PBE+D2 gives NbSbI in R3m, No. 160 a density of states within about 0.2 eV of the Fermi energy of 0.986 states/eV per atom and a mean magnitude of the group velocity on the Fermi surface of 2.646 10⁵ m/s.
PET-OMat-S (machine-learned potential) gives AlWCo4 in F-43m, No. 216 an incompressibility of 223 GPa.
PBE predicts that W7Co6B8 in P6/m, No. 175 has a magnetic moment per atom of 0.00 μB per atom.
PBEsol gives cubic perovskite potassium manganese trifluoride (alternating spin-up and spin-down (111) planes) a density of 3.484 g/cm3 and a mean nearest-neighbor separation of 2.252 Å. Experimentally, KMnF3 (cubic perovskite, Pm-3m) has a density of 3.409 g/cm³ (298 K, X-ray density).
PBEsol predicts that Ba2MnFeO6 in P4/mmm, No. 123 (+2% isotropic strain within the (001) plane) has a density of states within about 0.2 eV of the Fermi energy of 0.297 states/eV per atom, a spin polarization near EF of 57.39 %, a maximum local spin moment of 2.690 Bohr magnetons and a mean in-plane stress (negative in compression) of 5.318 GPa.
r2SCAN predicts that HfNb2CN2 in P3m1, No. 156 (+2% isotropic strain within the (11-20) plane) has a length of lattice vector a of 3.203 Å, a unit-cell edge length c of 7.899 Å, a density of 9.743 g/cm3, a mean nearest-neighbor separation of 2.229 Å, a minimum first-shell distance around N of 2.209 Å and a maximum first-shell N–neighbour separation r_max of 2.312 Å.
HSE06@PBE predicts that AlBN2 in Pm, No. 6 has a calculated smallest direct gap of 4.499 eV.
MACE-MPA-0+D3(BJ) (machine-learned potential) predicts that cubic perovskite YAlO3 in Pm-3m has an incompressibility of 203 GPa. Experimentally, YAlO3 (Pnma) has a bulk modulus of 192 GPa (isothermal equation of state from diffraction to 8.8 GPa).
PBEsol predicts that Pb2ZrTiO6 in I4mm (+2% biaxial strain in the (100) plane, other dimensions held) has a calculated band gap of 2.14 eV.
MACE-MPA-0 (machine-learned potential) gives Li2Y in Fd-3m, No. 227 (using the Li2Ca cell parameters) a polycrystalline longitudinal sound velocity of 3.104 km/s, a shear sound speed (polycrystalline) of 1.691 km/s and an elastic Debye temperature θD of 184.4 K.
PBEsol predicts that BAl2AsSb2 in Cm, No. 8 has a formation energy per atom of 0.03 eV per atom.
PET-OMat-S (machine-learned potential) gives PdNiSn2 in Pmn2_1, No. 31 (remark: without LO-TO splitting) a highest Γ-point phonon frequency of 199 cm^-1.
MACE-MPA-0 (machine-learned potential) predicts that FeRhNi2 in P3m1, No. 156 has a C44 of 62.97 GPa, a Poisson's ratio (Voigt–Reuss–Hill average) of 0.321, a polycrystalline longitudinal sound velocity of 5.514 km/s, a shear sound speed (polycrystalline) of 2.832 km/s and an elastic Debye temperature θD of 408.5 K.
r2SCAN predicts that MoWO6 in P4/mmm (+1.5% biaxial strain in the (001) plane, other dimensions held) has an energy difference ΔE with respect to the unstrained lattice of 12.41 meV atom⁻¹ and a mean in-plane stress (negative in compression) of 9.303 GPa.
PBEsol gives Ni6As2P in P-6, No. 174 (+2.25% isotropic strain within the (0001) plane) a lattice strain Δd/d0 of the (0001) planes of -3.211 %.
PBEsol predicts that a 2D sheet of vanadium(IV) sulfide (VS2) (-3% in-plane uniaxial strain perpendicular to the shortest lattice vector) has a spin polarization near EF of -2.07 %, a maximum local spin moment of 0.645 Bohr magnetons, an energy difference ΔE with respect to the unstrained lattice of 7.998 meV atom⁻¹ and a uniaxial membrane stress (negative in compression) of -2.964 N/m.
HSE06 predicts that ordered Ge0.25Si0.75O2 in C2, No. 5 has a calculated smallest direct gap of 6.739 eV.
PBE predicts that Cr5B3 in I4/mcm, No. 140 has a length of lattice vector a of 5.434 Å, a unit-cell edge length c of 9.940 Å, a density of 6.618 g/cm3, a mean nearest-neighbor separation of 2.087 Å, a minimum first-shell distance around Cr of 2.159 Å and a maximum first-shell Cr–neighbour separation r_max of 2.483 Å. As measured, Cr5B3 (I4/mcm) has a = 5.46 Å (Cr5B3 type).
HSE06 predicts that Ga2Al2Sb3As in R3m (-0.5% biaxial strain in the (11-20) plane) (remark: doubtful: it includes the strain energy of another functional's geometry) has an energy difference ΔE with respect to the unstrained lattice of -1.725 meV atom⁻¹.
PET-OMat-S+D3(BJ) (machine-learned potential) gives In3GaAlSb5 in Cm, No. 8 (-3% isotropic strain within the (100) plane) a cell volume per atom of 31.3 Å³ per atom.
PBE predicts that scandium orthophosphate (ScPO4) in I-4, No. 82 (+1.6% isotropic strain within the (001) plane) has a cell volume per atom of 22.2 Å³ per atom. Experimentally, unstrained ScPO4 (I41/amd) has a volume of 10.50 Å³/atom (diffraction).
LDA gives K2CdZnAs2 in P-6m2, No. 187 a formation energy per atom of -0.41 eV per atom.
r2SCAN predicts that Al2B4N3As3 in P3m1 (on the lattice of Al2B4N3P3) (remark: doubtful) has a density of states within about 0.4 eV of the Fermi energy of 0.285 states/eV per atom.
LDA predicts that Cs3ClBr2 in P-6m2, No. 187 has a cell volume per atom of 41.1 Å³ per atom.
HSE06 gives CSiO4 in Imm2 (at 7.5 GPa) a calculated smallest direct gap of 7.393 eV.
PBE gives KInS2 in R-3m, No. 166 (remark: without LO-TO splitting) a highest Γ-point phonon frequency of 271 cm^-1.
SCAN gives GePb3 in P-4m2, No. 115 a density of states within about 0.2 eV of the Fermi energy of 0.284 states/eV per atom.
WC gives CaCu5-type GdCo5 (ε_[0001] = -3%, uniaxial) a density of states within about 0.2 eV of the Fermi energy of 1.708 states/eV per atom, a spin polarization near EF of -76.45 % and a maximum local spin moment of 6.774 Bohr magnetons.
MACE-MPA-0 (machine-learned potential) predicts that TaRuN2 in P-6 (remark: without LO-TO splitting) has a highest Γ-point phonon frequency of 468 cm^-1.
PBEsol predicts that Cr4AlPbC2 in P-6m2 has a magnetic moment per atom of 0.26 μB per atom.
PET-OMAD-S (machine-learned potential) predicts that Sc3InAl2N6 in P3m1, No. 156 (at 4 gigapascals) (remark: without LO-TO splitting) has a highest Γ-point phonon frequency of 701 cm^-1.
PBEsol gives Rb2TaNbO6 in Pm, No. 6 a cell volume per atom of 13.3 Å³ per atom.